DFT (LDA) run on rhombohedral Bi2Se3 (R-3m) finished: V/N = 27 Å3/atom; vs experiment: volume 28.38 Å³/atom (diffraction)
DFT-PBE run on Li2MgNb2O7 (I4/mmm) finished: formation energy from the elements = -2.4 eV/atom
DFT-HSE06 run on HfVN2F2 (Pm) finished: largest single-site spin moment (m_max) = 0.934 μ_B
DFT (LDA) run on W3SnSSe7 (P3m1), -1.6% biaxial strain in the (0001) plane finished: near-Fermi-level density of states (DOS, window half-width ≈ 0.4 eV) = 0.174 states/eV per atom
DFT-PBE run on In4TeS3, freestanding sheet, under an in-plane biaxial strain of +2% (remark: doubtful) finished: EA = 3.9 eV
PET-OMat-S (machine-learned potential) run on HfVTi2O8 (Cmm2), +1% equibiaxial strain in (100), other strain components zero finished: strain energy = 3.708 meV/atom, mean biaxial stress (tension positive) = 5.139 GPa
PET-OMAD-S (machine-learned potential) run on NbCoPb (F-43m) (remark: without LO-TO splitting) finished: top zone-centre optical mode = 239 cm⁻¹
DFT-PBEsol run on NiAgCu2 (P4mm) finished: formation energy from the elements = 0.1 eV/atom
DFT-PBEsol run on LaAsP2 (C2/m), +3% isotropic strain within the (010) plane finished: length of lattice vector a = 9.354 angstrom, b-axis length = 7.119 angstrom, lattice parameter c = 5.546 angstrom, mass per unit volume = 5.367 g/cm3, average nearest-neighbor distance ⟨dNN⟩ = 2.518 angstrom, minimum distance from P to its nearest neighbors = 2.312 angstrom
DFT-PBEsol run on Cd4STe3 (Pm) finished: Cd-site bond distance averaged over the first neighbor shell = 3.021 angstrom
DFT-PBE run on Sb4GaVO10 (Cm) finished: V/N = 15 Å3/atom
revPBE run on hcp magnesium metal, hcp (A3) input geometry (remark: doubtful: it includes the strain energy of another functional's geometry) finished: relative total energy (P63/mmc phase taken as zero) = -6.21 meV/atom
PET-MAD-S 1.6 (machine-learned potential) run on NaSr2SiI (P4mm) finished: V/N = 42 Å3/atom
DFT-PBE run on TiNbAl2 (P3m1) finished: near-Fermi-level density of states (DOS, window half-width ≈ 0.4 eV) = 0.860 states/eV per atom
HSE06@PBE run on cadmium metastannate (CdSnO3) (R32), +1% isotropic strain within the (11-20) plane finished: theoretical energy band gap = 1.8 eV; vs experiment: unstrained CdSnO3 (Pnma): band gap 3.0 eV (powder)
DFT-PBE run on CrFeO3 (R32) finished: V/N = 10 Å3/atom
rigid-ion Morse (force field) run on h-magnesia, -2.4% isotropic strain within the (11-20) plane finished: lowest zone-center optical phonon frequency (negative if imaginary) = 250.6 cm⁻¹
DFT-PBEsol run on Mg2Zn2S3Se (P3m1), +2.4% biaxial strain in the (10-10) plane, other dimensions held finished: average nearest-neighbor distance ⟨dNN⟩ = 2.412 angstrom, minimum distance from Zn to its nearest neighbors = 2.355 angstrom, maximum distance from Zn to its first-shell neighbors = 2.416 angstrom
PBE+D3(BJ) run on Ga2TeSe (R3m), -2% isotropic strain within the (0001) plane finished: relative change in the (0001) interplanar spacing = 1.398 %
GW (G0W0@PBE) run on thallous chloride (TlCl) (F-43m) finished: theoretical energy band gap = 5.2 eV; vs experiment: TlCl (cubic, Pm-3m): band gap 3.2 eV
DFT (LDA) run on Pb5C4Ge (R3m) finished: near-Fermi-level density of states (DOS, window half-width ≈ 0.2 eV) = 0.318 states/eV per atom
DFT-PBE run on B2 TaMo, +1.5% equibiaxial strain in (111), other strain components zero finished: theoretical energy band gap = 0.0 eV
DFT (LDA) run on GaInSb2 (P3m1), +1% biaxial strain in the (0001) plane finished: relative change in the (0001) interplanar spacing = -0.478 %
DFT-PBE run on CsCrP2Se7 (C2), pressure: 1 GPa finished: maximum distance from P to its first-shell neighbors = 2.321 angstrom, (V − V0)/V0 = -8.151 %